DFT (r2SCAN) run on HgCd2F6 (P3_112) finished: r2SCAN electronic dielectric constant = 2.87
DFT (r2SCAN) run on Sr4Co3O10 (P21/c) finished: modulus of elasticity in shear = 59 GPa, modulus of elasticity in tension = 151 GPa
r²SCAN+U run on KCoO2 (P4/nmm) finished: crystallographic density Dx = 3.78 g/cm³, energy relative to the most stable decomposition products = -30 meV atom⁻¹; vs measured: density = 3.65 g/cm³ (tetragonal, powder, directly measured, not X-ray density)
DFT (r2SCAN) run on Ba2YNbO6 (Fm-3m) finished: modulus of elasticity in shear = 85 GPa, modulus of elasticity in tension = 214 GPa; vs measured: Young's modulus = 217 GPa (nanoindentation)